Simulation summary

Formula & Symmetry & System & Theory & Remark & Result & experiment \\
\hline
zincblende Si$_{0.5}$Sn$_{0.5}$ & - & - & BLYP & - & volume 30.1 Å³ per atom & - \\
TiNbO$_4$ (100) & I$\bar{4}$m2 & film thickness 3.9 Å & DFT (PBEsol) & - & surface energy 0.62 J/m² & - \\
BaGa$_2$As$_2$ (010) & P2$_1$/c & film thickness 9.9 Å & DFT (PBEsol) & - & computed band gap 0.69 eV & - \\
HfSnS$_4$ & P2/m & 2D sheet, 2 ML & rSCAN & - & computed smallest direct gap 1.325 eV & - \\
face-centered cubic Au & - & - & AM05 & - & computed band gap 0.00 eV & band gap 0 eV (a metal, no gap) \\
Sb2Se3 & Pnma & sheet, 1 layer & HSE06 hybrid DFT & - & computed band gap 1.37 eV & bulk Sb2Se3 (orthorhombic, Pnma): band gap 1.2 eV (0 K, approximate) \\
CdI2-type FeI$_2$ & - & - & DFT-LDA & - & density of states within about 0.2 eV of the Fermi level 1.413 states/eV per atom; mean Fermi velocity 0.774 10⁵ m/s; spin polarisation near the Fermi level -99.77 %; largest spin moment on one atom 3.413 μB & ordered moment 3.7 μB (for Fe) \\
alpha-cristobalite SiO$_2$ (001) & - & film thickness 8.5 Å & r2SCAN+rVV10 & - & ionization energy 8.23 eV & SiO2 (amorphous): ionisation energy 9.4 eV \\
Y4As2S3 & P-6m2 & - & optB88-vdW & - & computed band gap 0.00 eV & - \\
ScHf$_4$N$_5$ (001) & I4/m & film thickness 4.5 Å & DFT (PBE) & - & density of states within about 0.2 eV of the Fermi level 0.502 states/eV per atom & - \\
WSSe & Cm & 2D sheet, number of layers: 1 & rev-vdW-DF2 & - & electron affinity 3.80 eV & - \\
HfMoN$_2$ (11$\bar{2}$0) & P$\bar{6}$m2 & film thickness 4.4 Å & r2SCAN meta-GGA & - & surface energy 2.51 J/m² & - \\
Al$_2$Se$_3$ (010) & Cc & film thickness 10.0 Å & SCAN & doubtful: it includes the strain energy of another functional's geometry & surface energy 0.49 J/m² & - \\
WMoSe4 & Pmma & sheet, 1 layer & DFT-LDA & - & computed band gap 1.48 eV & Mo0.5W0.5Se2 (monolayer, P63/mmc): optical gap 1.57 eV (monolayer, 300 K, photoluminescence) \\
TiVSi$_4$ & Amm2 & - & MACE-MPA-0 (machine-learned potential) & - & bulk modulus 126 GPa & - \\
ordered Zr$_{0.5}$Ti$_{0.5}$O$_2$ (001) & P2/c & film thickness 7.6 Å & HSE06 hybrid DFT & - & computed band gap 4.04 eV & bulk Zr0.5Ti0.5O2 (alloy, Pbcn): band gap 3.65 eV (diffuse reflectance at room temperature) \\
wakefieldite (YVO$_4$) & - & - & HSE06 hybrid DFT & - & computed band gap 4.46 eV & band gap 3.8 eV \\
InGaAl2O6 & Cm & - & r2SCAN meta-GGA & - & formation energy -2.47 eV per atom & - \\
Ni$_3$Sn & P6$_3$/mmc & - & DFT (PBE) & - & lattice constant a 5.312 Å; lattice constant c 4.258 Å; density 9.407 g/cm³; mean distance to the nearest neighbour 2.571 Å; shortest distance between two atoms 2.542 Å & a = 5.295, c = 4.247 Å (diffraction) \\
MoRu2Co & P4/mmm & neutral Mo vacancy, 32-atom cell, from the pure elements & vdW-DF-cx & doubtful: it includes the strain energy of another functional's geometry & formation energy 3.61 eV & - \\
chalcopyrite MgSnP$_2$ (110) & - & film thickness 8.4 Å & HSE06@PBE & - & computed smallest direct gap 1.985 eV & - \\
monoclinic Cu₂In₂STeSe₂ & C2 & - & PET-MAD-S 1.6 (machine-learned potential) & - & bulk modulus 57 GPa & - \\
ordered CdS$_{0.2}$Te$_{0.8}$ & Cm & iodine-for-tellurium substitution (site 2 of 4), on 1 of 12 sublattice sites & HSE06 hybrid DFT & - & computed widest gap near the Fermi level 1.077 eV; computed gap between filled and empty levels 0.000 eV & - \\
LuAlGa$_2$O$_6$ & Cm & - & MACE-MPA-0+D3(BJ) (machine-learned potential) & - & volume 11.3 Å³ per atom & - \\
Cd$_3$Zn$_2$S$_3$Se$_2$ (11$\bar{2}$0) & R3m & film thickness 4.0 Å & AM05 & - & ionization energy 6.00 eV & - \\
Cs$_4$NF & C2/m & - & WC & doubtful & density of states within about 0.2 eV of the Fermi level 0.423 states/eV per atom & - \\
ordered Sn$_{0.5}$Ge$_{0.5}$O$_2$ (010) & Cmmm & film thickness 13.1 Å & DFT (PBE) & doubtful: it includes the strain energy of another functional's geometry & surface energy 0.90 J/m² & - \\
marcasite FeTe2 & Pnnm & (010) surface, 15.4 Å film & DFT (PBE) & doubtful & density of states within about 0.2 eV of the Fermi level 0.580 states/eV per atom & - \\
Pt$_2$S$_2$SeTe & P3m1 & 2D sheet, 2 ML & DFT (PBE) & doubtful & work function 5.33 eV & - \\
alpha-GeSe & - & 2D sheet, 2 ML & rev-vdW-DF2 & - & ionization energy 4.70 eV & GeSe (orthorhombic (GeS-type, Pnma)): ionisation energy 5.47 eV (photoemission) \\
In2Ga5P7 & Imm2 & - & HSE03 & - & computed widest gap near the Fermi level 1.837 eV; computed gap between filled and empty levels 1.837 eV & - \\
Cs$_2$SnI$_6$ & Fm$\bar{3}$m & - & DFT-LDA & - & bulk modulus 17 GPa & - \\